Calculated properties

We ran PBE+D3(BJ) on Sc2TeSe (space group P3m1, No. 156) (biaxially strained by +0.8% in the (0001) plane) (remark: doubtful: the average over energy may be far from the value at the Fermi level itself, and can even change the other way) and found that its density of states within about 0.4 eV of the Fermi energy is 0.595 states/eV per atom.
When IrIn6Si2O8 (space group Fm-3m, No. 225) (biaxially strained by -2.4% in the (001) plane) is calculated with revTPSS (remark: doubtful), the density of states within about 0.4 eV of the Fermi energy is 0.141 states/eV per atom.
We ran HSE06@PBE on InAlPAs (space group R3m) (+2% biaxial strain in the (10-10) plane, other dimensions held) and found that its computed smallest valence-to-conduction band gap at the same k-point is 1.147 eV.
When Cd3HgZn2S6 (space group Cm, No. 8) (uniaxially strained by +2.4% along [100]) is calculated with RPBE, the computed VBM–CBM gap is 1.1 eV.
We ran r2SCAN+D4 on Al6Se5S (space group Cm) (remark: doubtful: it includes the strain energy of another functional's geometry) and found that its formation enthalpy is -0.9 eV/atom.
We ran rev-vdW-DF2 on SnReSe4 (space group P3m1, No. 156) (under an applied pressure of 1.5 GPa) and found that its density of states within about 0.2 eV of the Fermi energy is 0.498 states/eV per atom, its spin polarization around the Fermi energy is 54.84 % and its maximum local spin moment is 0.834 μ_B.
We ran r²SCAN on YLaAl2O6 (space group P-3m1, No. 164) and found that its volume is 13 Å³ per atom.
When TaMo2ReS8 (space group Pmm2) is calculated with PET-OMAD-S+D3(BJ) (machine-learned potential), the formation enthalpy is -1.1 eV/atom.
When YSc2N3 (space group P-3m1) is calculated with PBEsol (remark: doubtful), the single-crystal elastic constant C44 is 148.8 GPa, the Voigt-Reuss-Hill Poisson ratio ν_VRH is 0.199, the longitudinal acoustic velocity (polycrystalline average) is 8.830 km/s, the isotropic aggregate VS is 5.412 km/s and the elastic Debye temperature θD is 773.2 K.
Measurements on SrO (Fm-3m) at ambient pressure find a volume of 17.01 Å³/atom (diffraction). We ran rigid-ion Morse (force field) on B1 SrO (under an applied pressure of 4 GPa) and found that its volume is 16 Å³ per atom.
We ran PBEsol on NaAsNI (space group R3m, No. 160) and found that its formation enthalpy is 0.0 eV/atom.
We ran PBE on BaSrHf2O6 (space group Cmmm) and found that its volume is 15 Å³ per atom.
When a 2D sheet of CuAlAsI (+1.2% equibiaxial in-plane strain) is calculated with SCAN, the computed VBM–CBM gap is 0.0 eV.
We ran PBEsol on LiAlBiNbO6 (space group Pm, No. 6) and found that its D_calc is 6.096 g/cc, its mean nearest-neighbour distance is 1.927 angstrom, its unit-cell edge length a is 3.970 angstrom, its unit cell dimension b is 3.855 angstrom, its c-axis lattice parameter is 7.686 angstrom and its conventional unit cell angle β is 90.91 deg.
We ran PBE on RhCo4Ni2 (space group R3m, No. 160) (+3% biaxial strain parallel to (0001), zero out-of-plane strain) and found that its density of states within about 0.2 eV of the Fermi energy is 1.315 states/eV per atom, its spin polarization around the Fermi energy is -68.52 %, its maximum local spin moment is 1.919 μ_B, its E_strain is 30.86 meV atom⁻¹ and its mean biaxial stress (tension positive) is 12.97 GPa.
When ZrWN2 (space group P-6, No. 174) is calculated with SevenNet-l3i5 (machine-learned potential), the formation enthalpy is -0.7 eV/atom.
When CdGe2Br6 (space group P-3m1, No. 164) is calculated with HSE06, the computed VBM–CBM gap is 3.0 eV.
In the lab, MgGeN2 (Pna21) shows a band gap of 4.28 eV (film, optical transmittance). When MgGeN2 (space group R3m, No. 160) (biaxially strained by +1.6% in the (0001) plane) is calculated with WC (remark: doubtful: the gap is so narrow that the bands may be crossed or inverted), the computed VBM–CBM gap is 0.0 eV.
When WFe2Al (space group Fm-3m, No. 225) is calculated with PBE (remark: not the ground state), the density of states within about 0.2 eV of the Fermi energy is 0.807 states/eV per atom, the mean magnitude of the group velocity on the Fermi surface is 1.827 10⁵ m/s, the spin polarization around the Fermi energy is 89.04 % and the maximum local spin moment is 0.544 μ_B.
When Na2Hf3Cl8 (space group R3m) is calculated with WC (remark: doubtful), the effective mass of electrons is 1.07 m₀.
We ran r²SCAN on ScY2AlO6 (space group P-6m2) and found that its computed VBM–CBM gap is 3.6 eV.
We ran EAM (force field) on TiAg3 (space group Pm-3m, No. 221) and found that its lowest Γ-point phonon frequency excluding acoustic modes (imaginary reported as negative) is 114.8 cm-1.
When CdAl4O7 (space group C2/c, No. 15) (uniaxially strained by +2.4% along [100]) is calculated with PET-OMAD-S (machine-learned potential), the E_strain is 2.420 meV atom⁻¹ and the uniaxial stress σ (positive in tension) is 2.548 GPa.
We ran GLLB-SC on BaPb2As2O8 (space group P1, No. 1) (biaxially strained by +1% in the (010) plane) and found that its computed VBM–CBM gap is 5.4 eV.
When In4AlN5 (space group R3m) is calculated with LDA, the formation enthalpy is -0.6 eV/atom.
When Ga5AlAs6 (space group P3m1, No. 156) (uniaxially strained by +0.8% along [1-100]) is calculated with HSE06@PBE, the computed smallest valence-to-conduction band gap at the same k-point is 0.905 eV.
When GaAl2P3 (space group P-3m1, No. 164) is calculated with LDA, the density of states within about 0.4 eV of the Fermi energy is 0.375 states/eV per atom.
When Ta6HfSiC4 (space group P-6m2) is calculated with PBE, the density of states within about 0.4 eV of the Fermi energy is 0.542 states/eV per atom.
We ran PBEsol on Al3AsSb2 (space group P3m1, No. 156) (sheared by +4.5% between the [0001] and [1-100] axes) and found that its lowest Γ-point phonon frequency excluding acoustic modes (imaginary reported as negative) is 43.19 cm-1.
When C15 TaCo2 (ε = +3.6% along [001], all other strain components zero) is calculated with EAM (force field), the E_strain is 13.24 meV atom⁻¹ and the uniaxial stress σ (positive in tension) is 8.755 GPa.
When SnSi2C3 (space group P3m1, No. 156) is calculated with PET-OMAD-S (machine-learned potential), the volume is 12 Å³ per atom.
We ran PBE on YInN2 (space group P4/nmm) (remark: doubtful) and found that its ε(0) is 70.